Calculated properties

| Compound | Symmetry | System | Functional | Remark | Result | observed |
|---|---|---|---|---|---|---|
| MgMnO2 | C2/m | - | HSEsol | - | maximum local spin moment 4.525 Bohr magnetons | - |
| Ti<sub>2</sub>MoHfO<sub>8</sub> | P422 | - | GGA-PBE | - | maximum local spin moment 1.590 Bohr magnetons | - |
| Ag<sub>2</sub>Mn<sub>2</sub>Na<sub>3</sub>O<sub>6</sub> | P-31m | - | PBE+U | - | maximum local spin moment 3.790 Bohr magnetons | - |
| FeInMg<sub>4</sub>O<sub>7</sub> | P6<sub>3</sub>/mmc | - | r2SCAN meta-GGA | - | maximum local spin moment 4.130 Bohr magnetons | - |
| RuV<sub>2</sub>CoO<sub>6</sub> | R3 | +2% biaxial strain parallel to (0001) | HSEsol | doubtful | maximum local spin moment 1.826 Bohr magnetons | - |
| Ni<sub>2</sub>BaB<sub>2</sub>O<sub>7</sub> | Cmcm | - | r2SCAN meta-GGA | - | maximum local spin moment 1.860 Bohr magnetons | - |
| manganese dioxide | P4<sub>2</sub>nm | -1.5% biaxial strain parallel to (001) | GGA-PBE | - | maximum local spin moment 2.236 Bohr magnetons; strain energy 5.081 meV per atom; average of the two in-plane principal stresses (tension taken as positive) -5.781 GPa | unstrained MnO2 (P42/mnm): ordered moment 2.34 μB (for Mn) |
| AgGd<sub>2</sub>SiP | Cmc2<sub>1</sub> | - | PBE+U | - | maximum local spin moment 6.910 Bohr magnetons | - |
| Ni<sub>4</sub>GdAs<sub>12</sub> | Im-3 | - | PBE+U | - | maximum local spin moment 6.960 Bohr magnetons | - |
| lead iron tantalate | P4/mmm | - | GGA-PBEsol | - | maximum local spin moment 3.418 Bohr magnetons | Pb2FeTaO6 (alloy, R3m): ordered moment 3.08 μB (for Fe, 10 K, neutron powder diffraction) |
| Cr<sub>3</sub>Te<sub>4</sub> | C2/m | alternating spin-up and spin-down (010) planes | HSE06 hybrid DFT | - | maximum local spin moment 3.441 Bohr magnetons | Cr3Te4 (monoclinic, C2/m): ordered moment 2.68 μB (single crystal, for Cr, 3 K, field-dependent magnetization M(H)) |
| monoclinic YMnFe2Al9 | No. 12 | - | GGA-PBE | - | maximum local spin moment 1.420 Bohr magnetons | - |
| CuFeSe2O8 | C2/m | - | PBE+U | - | maximum local spin moment 3.780 Bohr magnetons | - |
| Bi<sub>2</sub>MnSe<sub>2</sub>Te<sub>2</sub> | R3m | (0001) plane strained biaxially by +2%, remaining dimensions unchanged | GGA-PBE | - | maximum local spin moment 4.396 Bohr magnetons | - |
| CdEu<sub>2</sub>MgP<sub>3</sub> | C2/m | - | PBE+U | - | maximum local spin moment 6.730 Bohr magnetons | - |
| CsCo2NbO6 | Pmn21 | - | r2SCAN meta-GGA | - | maximum local spin moment 2.790 Bohr magnetons | - |